[DFT (PBEsol)] TiWTaC3 (P3m1, no. 156): lattice parameter along the a axis = 3.083 Å, length of lattice vector c = 7.543 Å, density = 12.00 g/cm^3, mean NN distance = 2.172 Å, minimum interatomic distance = 2.160 Å
[DFT (PBEsol)] PdSn4 (Ccce, no. 68): lattice parameter along the a axis = 6.429 Å, lattice parameter b = 11.44 Å, length of lattice vector c = 6.410 Å, density = 8.193 g/cm^3, mean NN distance = 2.779 Å, minimum interatomic distance = 2.779 Å; vs experiment: a = 6.441 Å (298 K, Bond X-ray diffractometry, on the paper's own axes)